| compound | symmetry | functional | volume [Å³ per atom] | measured |
|---|---|---|---|---|
| CaAu2 | Imma | DFT (PBEsol) | 21.7 | volume = 21.88 Å³/atom (diffraction) |
| beta-TiAl2O5 | - | PET-OMAD-S+D3(BJ) (machine-learned potential) | 10.0 | - |